Task: estimate the PBEsol result for SnSbAs2 (space group Cm) (remark: without LO-TO splitting).
Answer: highest Γ-point phonon frequency 181 cm^-1

Task: estimate the r²SCAN result for AgCu₄ (space group I4/m).
Answer: cell volume per atom 12.6 Å^3/atom

Q: What does LDA give for Ti2CSb (space group P63/mmc)?
A: The lowest zone-center optical phonon frequency (negative if imaginary) is 82.12 cm^-1.

Q: What does r²SCAN give for CsIrTe2 (space group R-3m) (+1.5% uniaxial strain along [0001])?
A: The E(ε) − E(0) is 1.084 meV per atom and the tension-positive uniaxial stress is 0.745 GPa.

Task: estimate the vdW-DF3-opt1 result for InGeTe₂ (space group R3̄m) (+0.5% axial strain in the [11̄00] direction).
Answer: D(E) averaged from about 0.2 eV below to about 0.2 eV above EF 0.435 states/eV per atom and Fermi-surface average of vF 7.244 10⁵ m/s

Task: estimate the PBEsol result for CdPdNiIn (space group F4̄3m).
Answer: cell volume per atom 15.8 Å^3/atom

Task: estimate the HSE06+D3(BJ) result for VMoSSe3 (space group P3m1).
Answer: cell volume per atom 18.2 Å^3/atom

Task: estimate the PBEsol result for Y₂Ni₄Ge₂SbAs (space group Amm2).
Answer: D(E) averaged from about 0.4 eV below to about 0.4 eV above EF 0.505 states/eV per atom, Voigt–Reuss–Hill shear modulus 43.36 GPa, isotropic Young's modulus in the Voigt–Reuss–Hill (VRH) scheme 116.5 GPa, frequency of the highest optical mode at Γ in the computed cell 279.6 cm^-1, enthalpy of mixing ΔH_mix from the I4mm end members YNi₂GeAs and YNi₂GeSb -0.251 meV per atom and isotropic Poisson ratio (VRH) 0.344

Experimentally, CaAl4 (I4/mmm) has a = 4.36 Å (BaAl4 type). Experimentally, CaAl4 (phase not stated) has a density of 2.33 g/cm³ (X-ray density).
Q: What does r²SCAN give for CaAl₄ (space group I4/mmm)?
A: The unit-cell parameter a is 4.331 angstrom, the unit-cell edge length c is 11.20 angstrom, the ρ is 2.340 g/cm^3 and the ⟨dNN⟩ is 2.742 angstrom.

Task: estimate the LDA result for Pt₃Pd (space group Cmmm).
Answer: cell volume per atom 14.5 Å^3/atom

Q: What does r²SCAN give for CoPtGe (space group F4̄3m)?
A: The formation energy from the elements is -0.12 eV per atom.

Q: What does optB88-vdW give for NaBaAs (space group F-43m)?
A: The cell volume per atom is 35.1 Å^3/atom.

Q: What does PBEsol give for BaLaS₂F (space group P4/nmm) (biaxial ε∥ = -0.5%, (100) plane)?
A: The cell volume per atom is 25.0 Å^3/atom.

Task: estimate the MS-B86bl result for HfTaB₂ (space group Amm2).
Answer: cell volume per atom 12.0 Å^3/atom

Q: What does PBEsol give for LaRhSi (space group P4/nmm) (with the lattice vectors of CaRhSi) (remark: without LO-TO splitting)?
A: The highest Γ-point phonon frequency is 352 cm^-1.

Task: estimate the LDA result for Sr2HfZrO6 (space group Pm).
Answer: computed minimum vertical band gap 3.578 eV

Q: What does PBEsol+SOC give for W5MoN6 (space group P-62m)?
A: The D(E) averaged from about 0.4 eV below to about 0.4 eV above EF is 0.540 states/eV per atom.

Q: What does PBEsol give for HfWAu₈ (space group Cmmm)?
A: The Debye characteristic temperature from elastic data is 199.8 K.

Task: estimate the HSE06 result for BaLa₂SnO₆ (space group R3) (-3% axial strain in the [0001] direction).
Answer: computed band gap 4.79 eV

Q: What does PBEsol give for Mg2Mn2SeTe3 (space group P-4m2) (on the lattice of Mg2Zn2SeTe3)?
A: The magnetization M is 1.24 μ_B/atom.

Experiment gives unstrained CuAlO2 (delafossite 3R, R-3m) a highest zone-centre phonon of 773 cm⁻¹ (powder, 300 K, Raman spectroscopy).
Q: What does PBEsol give for 3R-CuAlO₂ (-2% axial strain in the [0001] direction) (remark: without LO-TO splitting)?
A: The highest Γ-point phonon frequency is 787 cm^-1.

Task: estimate the DD-RSH-CAM result for Cs3KMoWO8 (space group P3m1).
Answer: computed minimum vertical band gap 8.974 eV

As measured, unstrained BiSI (Pnma) has a smallest direct gap of 1.63 eV (room-temperature photoluminescence peak).
Q: What does vdW-DF-C09 give for BiSI (space group P2₁/m) (with the lattice vectors of BiSBr)?
A: The computed minimum vertical band gap is 1.512 eV.

Q: What does PBEsol give for Bi₄O₇ (space group P1̄) (remark: doubtful)?
A: The direction-averaged optical dielectric constant is 7.168 and the static refractive index n(0) averaged over directions is 2.677.